DFT results

Compound  Symmetry  Case  observed  Method  Result
Pr5Fe2In4  Pbam  -  -  DFT (PBE)  lattice constant a 8.193 Å; lattice constant b 18.69 Å; lattice constant c 3.798 Å
In2GaAlAs4  Pm  -1.5% biaxial strain in the (100) plane  -  DFT (PBE)  lattice constant a 6.984 Å; lattice constant b 4.145 Å; lattice constant c 7.164 Å; density 5.013 g/cm³; mean distance to the nearest neighbour 2.523 Å; shortest distance from Al to its first shell of neighbours 2.478 Å
Hf4ZrCN4  R3m  -  -  DFT (PBE)  lattice constant a 3.234 Å; lattice constant c 39.56 Å; density 12.14 g/cm³; mean distance to the nearest neighbour 2.273 Å
HfSiTe  P4/nmm  -  a = 3.67, c = 9.73 Å (diffraction), density 8.47 g/cm³ (calculated from lattice parameters)  PBE+D3(BJ)  lattice constant a 3.651 Å; lattice constant c 9.324 Å; density 8.927 g/cm³; mean distance to the nearest neighbour 2.748 Å
ScLuGa2O6  P-3m1  at 5 GPa  -  DFT (PBEsol)  lattice constant a 3.326 Å; lattice constant c 11.55 Å; density 6.830 g/cm³; mean distance to the nearest neighbour 1.963 Å; mean distance from the Ga site to its 5 nearest neighbours 1.917 Å
Sb3GaAs4  P3m1  at 1 GPa  -  DFT (PBEsol)  lattice constant a 4.720 Å; lattice constant c 11.52 Å; density 5.488 g/cm³; mean distance to the nearest neighbour 2.679 Å; shortest distance from As to its first shell of neighbours 2.596 Å; longest distance from As to its first shell of neighbours 2.781 Å
CsSmMnSe4  P212121  -  -  DFT (PBE)  lattice constant a 6.446 Å; lattice constant b 7.173 Å; lattice constant c 18.88 Å
In4AlGaAs2Sb4  Cm  -  -  DFT (PBEsol)  lattice constant a 7.633 Å; lattice constant b 13.28 Å; lattice constant c 7.635 Å; density 5.437 g/cm³; mean distance to the nearest neighbour 2.613 Å; β of the conventional cell 109.7 °
NaInSe2  R-3m  -1.2% uniaxial strain along [1-100]  unstrained NaInSe2 (CsCl2I type, R-3m): a = 3.972, c = 20.89 Å  DFT (PBEsol)  lattice constant a 3.940 Å; lattice constant c 20.97 Å; density 5.186 g/cm³; mean distance to the nearest neighbour 2.807 Å; shortest distance from Na to its first shell of neighbours 2.998 Å; longest distance from Na to its first shell of neighbours 3.005 Å
Cd3SSeTe  P3m1  +1.5% biaxial strain in the (0001) plane  -  DFT (r2SCAN)  lattice constant a 4.441 Å; lattice constant c 10.61 Å; density 5.278 g/cm³; mean distance to the nearest neighbour 2.647 Å; shortest distance from Se to its first shell of neighbours 2.665 Å; longest distance from Se to its first shell of neighbours 2.690 Å
GeSi2O6  C2  -1% biaxial strain in the (001) plane  -  DFT (PBEsol)  lattice constant a 8.581 Å; lattice constant b 4.881 Å; lattice constant c 5.530 Å; density 3.223 g/cm³; mean distance to the nearest neighbour 1.639 Å; shortest distance from Ge to its first shell of neighbours 1.739 Å
TiVSi4  P2/c  -  -  DFT (r2SCAN)  lattice constant a 5.842 Å; lattice constant b 4.664 Å; lattice constant c 5.824 Å; density 4.422 g/cm³; mean distance to the nearest neighbour 2.476 Å; β of the conventional cell 92.27 °